{"formula": "orthorhombic SrFe2NAs", "sg": "Cmcm, orthorhombic", "case": "(100) facet, d_slab = 3.9 Å", "xc": "PBEsol+DMFT", "largest lasting moment of a d shell in the paramagnet [μB]": 1.048, "largest instantaneous moment of a d shell [μB]": 2.039, "mass enhancement of the quasiparticles": 2.374}
{"formula": "trigonal In5AlSb6", "sg": "P3m1, trigonal", "case": "S atom occupying a Sb lattice site (S_{Sb}) (site 4 of 6), sublattice concentration 1/18", "xc": "r2SCAN+SOC", "remark": "doubtful: it includes the strain energy of another functional's geometry", "substitution energy [eV]": 0.22}
{"formula": "rhombohedral Na3Pt10Si5", "sg": "R32, rhombohedral", "case": "Ag atom occupying a Pt lattice site (Ag_{Pt}) (site 1 of 3), sublattice concentration 1/20", "xc": "r²SCAN", "density of states within about 0.4 eV of the Fermi level [states/eV per atom]": 0.285}
{"formula": "monoclinic Mg2Hg2SeS3", "sg": "Pm, monoclinic", "xc": "r²SCAN", "elastic Debye temperature [K]": 208.4}
{"formula": "trigonal B3N2As", "sg": "P3m1, trigonal", "case": "neutral B antisite on the As site (B_{As}) (site 2 of 2), vs. pure elements, 48 atoms/cell", "xc": "HSE06", "remark": "doubtful: it includes the strain energy of another functional's geometry", "defect formation energy [eV]": -3.07}
{"formula": "orthorhombic ScPdSi", "sg": "Pnma, orthorhombic", "case": "(001) facet, d_slab = 11.2 Å", "xc": "HSE06", "calculated band gap [eV]": 0.00, "experiment": "bulk ScPdSi (Pnma): band gap 0 eV (a metal, no gap)"}
{"formula": "tetragonal Nb8Ni", "sg": "I4/mmm, tetragonal", "case": "(100) facet, d_slab = 14.3 Å", "xc": "HSE06", "work function [eV]": 3.58}
{"formula": "trigonal MgCd3Se3Te", "sg": "P3m1, trigonal", "case": "Cl atom occupying a Se lattice site (Cl_{Se}) (site 3 of 3), sublattice concentration 1/12", "xc": "GGA-PBEsol", "substitution energy [eV]": 0.47}
{"formula": "monoclinic Sc3SiTe2", "sg": "C2/m, monoclinic", "case": "Zn atom occupying a Si lattice site (Zn_{Si}), sublattice concentration 1/6", "xc": "r²SCAN", "substitution energy [eV]": 1.68}
{"formula": "B2 NiAl", "sg": "Pm-3m", "xc": "HISS", "density of states within about 0.4 eV of the Fermi level [states/eV per atom]": 0.267}
{"formula": "MnFe3Ni", "sg": "I4mm", "case": "(100) surface, 9.7 Å film", "xc": "r²SCAN", "surface energy [J/m2]": 2.17}
{"formula": "cubic Pd13Te3", "sg": "Fd-3m, cubic", "case": "P atom occupying a Te lattice site (P_{Te}) (site 1 of 2), sublattice concentration 1/6", "xc": "r2SCAN-L", "remark": "doubtful: it includes the strain energy of another functional's geometry", "substitution energy [eV]": -0.73}
{"formula": "monoclinic Sc6GeSe2S3", "sg": "C2/m, monoclinic", "case": "Zr atom occupying a Sc lattice site (Zr_{Sc}) (site 2 of 2), sublattice concentration 1/18", "xc": "rev-vdW-DF2", "remark": "doubtful: it includes the strain energy of another functional's geometry", "substitution energy [eV]": 0.88}
{"formula": "MgCu4P2", "case": "(001) slab, approximately 9 Å thick, indexed in the ordered unit cell, with Cd on the outermost Mg sites", "xc": "HISS", "work function [eV]": 5.12}
{"formula": "monoclinic Mo2STe3", "sg": "C2/m, monoclinic", "case": "free-standing 2D crystal, 1 ML", "xc": "LDA", "remark": "doubtful: it includes the strain energy of another functional's geometry", "energy of formation [eV/atom]": -0.41}
{"formula": "B-Gd2O3", "case": "Ba atom occupying a Gd lattice site (Ba_{Gd}) (site 2 of 3), sublattice concentration 1/12", "xc": "GGA-PBEsol", "lattice constant a [Å]": 14.06, "lattice constant b [Å]": 3.590, "lattice constant c [Å]": 8.830, "mean distance from the doped site to its 7 nearest neighbours [Å]": 2.618, "change in volume per atom [%]": 3.077}
{"formula": "orthorhombic Ca2Ni", "sg": "Pnma, orthorhombic", "case": "(010) facet, d_slab = 3.9 Å", "xc": "r²SCAN", "mean distance to the nearest neighbour [Å]": 2.536, "distance between the film's outermost nuclei [Å]": 2.640, "shortest distance between two atoms [Å]": 2.236}
{"formula": "rhombohedral CaAg4ZnGa2", "sg": "R-3m, rhombohedral", "case": "(10-10) facet, d_slab = 6.4 Å", "xc": "GGA-PBEsol", "remark": "doubtful", "density of states within about 0.2 eV of the Fermi level [states/eV per atom]": 0.386}
{"formula": "tetragonal LaScPd6", "sg": "P4/mmm, tetragonal", "case": "Au atom occupying a Pd lattice site (Au_{Pd}) (next to 8 Pd and 4 Sc), sublattice concentration 1/24", "xc": "HSE06", "remark": "doubtful: it includes the strain energy of another functional's geometry", "substitution energy [eV]": 0.00}
{"formula": "rhombohedral Pd3AuP8", "sg": "R-3, rhombohedral", "case": "S atom occupying a P lattice site (S_{P}) (next to 1 P and 3 Pd), x_S = 12.5%", "xc": "r²SCAN", "density of states within about 0.4 eV of the Fermi level [states/eV per atom]": 0.391}
{"formula": "tetragonal BaCoSi", "sg": "P4/nmm, tetragonal", "case": "(100) facet, d_slab = 9.7 Å", "xc": "r2SCAN+rVV10", "work function [eV]": 2.66}
{"formula": "Mg2CuTeO6", "sg": "P1", "case": "neutral O vacancy (site 5 of 6), 30-atom cell, from the pure elements", "xc": "HSE06", "remark": "doubtful: it includes the strain energy of another functional's geometry", "defect formation energy [eV]": 3.43}
{"formula": "orthorhombic CaAu2SiS4", "sg": "I222, orthorhombic", "xc": "GGA-PBEsol", "hole mass (harmonic mean over directions) [m_e]": 0.451, "median energy of the optical transitions [eV]": 5.133}
{"formula": "tetragonal Zr2VSi2", "sg": "P4/mbm, tetragonal", "xc": "GGA-PBEsol", "density of states within about 0.4 eV of the Fermi level [states/eV per atom]": 0.680}